Computed values

| Formula | Space group | Method | Volume [Å³/atom] | measured |
|---|---|---|---|---|
| Cs2O | Pnnm | PBE | 36.0 | Cs2O (R-3m): volume = 33.10 Å³/atom (diffraction) |
| V₃O₆(AsO₄) | Pc | r2SCAN+U | 12.9 | - |
| Li₄Mg₄Sn₃ | P3̄m1 | r²SCAN | 20.4 | - |
| EuBrCl | Pnma | PBE | 27.4 | - |
| YBeO₂F | C222₁ | r²SCAN | 10.8 | - |
| PbCu₂SiS₄ | P3₁21 | r2SCAN+rVV10 | 19.7 | - |
| Cs2Be3TeSe3 | Cc | HSEsol | 25.4 | - |
| GdAgAl₃ | I4mm | r²SCAN | 19.8 | - |